Calculated properties

- rubidium cadmium phosphide Rb$_4$CdP$_2$ in R$\bar{3}$m, rhombohedral: GGA-PBEsol electron effective mass m* 0.26 mₑ
- IrAsTe in Pmn2$_1$, orthorhombic, +2% biaxial strain in the (100) plane, other dimensions held: GGA-PBEsol lowest zone-center optical phonon frequency (negative if imaginary) 93.50 cm⁻¹
- intermetallic MnCu$_2$Al$_3$ in Cmmm, orthorhombic: GGA-PBEsol D(E) averaged from about 0.4 eV below to about 0.4 eV above E$_F$ 0.495 states/eV per atom, Hill shear modulus 63.79 GPa, VRH Young's modulus 164.7 GPa, maximum phonon frequency at Γ (simulation cell) 365.2 cm⁻¹, largest local spin magnetic moment μ$_{spin}$ 1.209 Bohr magnetons, Poisson's ratio (Voigt–Reuss–Hill average) 0.291
- TlSbF$_4$ in C2, monoclinic, -1% biaxial strain in the (001) plane: GGA-PBEsol (remark: doubtful: it relaxed to a cell whose proportions differ from the given one's by over 8%) average volume per atom 19.3 Å3/atom; vs measured: unstrained TlSbF4 (P21/c): volume = 18.04 Å³/atom (diffraction)
- bismuth aluminum selenide BiAlSe$_3$ in R3m, rhombohedral: vdW-DF3-opt1 calculated min. direct gap 0.913 eV
- SnSiGe$_2$ in Pm, monoclinic, +1% uniaxial strain along [010]: GGA-PBEsol lowest zone-center optical phonon frequency (negative if imaginary) 43.22 cm⁻¹
- Ge$_2$SSe$_3$ in Cm, monoclinic, -2.4% biaxial strain in the (001) plane: rVV10 lowest zone-center optical phonon frequency (negative if imaginary) 61.55 cm⁻¹
- Ca$_2$PBr in R$\bar{3}$m, rhombohedral: DFT-LDA C13 25.50 GPa, C33 63.52 GPa, C44 26.02 GPa, Poisson's ratio (Voigt–Reuss–Hill average) 0.242, longitudinal wave speed c$_L$ in a polycrystal 4.967 km/s, polycrystalline transverse sound velocity 2.899 km/s
- Y4In2O in I4/mmm: MACE-MPA-0 (machine-learned potential) C44 19.08 GPa, Poisson's ratio (Voigt–Reuss–Hill average) 0.284, longitudinal wave speed c$_L$ in a polycrystal 4.160 km/s, polycrystalline transverse sound velocity 2.286 km/s, Θ$_D$ (elastic) 258.7 K
- Cu3Au-type Pd$_3$Sn, +3% biaxial strain in the (110) plane: rSCAN total energy per atom referenced to zero strain 22.13 meV per atom, avg. in-plane stress (+ = tension) 7.357 GPa
- intermetallic Ti$_2$Cr in Cmcm, orthorhombic, -1.5% biaxial strain in the (001) plane, other dimensions held: SevenNet-l3i5 (machine-learned potential) total energy per atom referenced to zero strain 8.046 meV per atom, avg. in-plane stress (+ = tension) -6.021 GPa
- BiTeF in P6$_3$mc, hexagonal: GGA-PBEsol average volume per atom 26.7 Å3/atom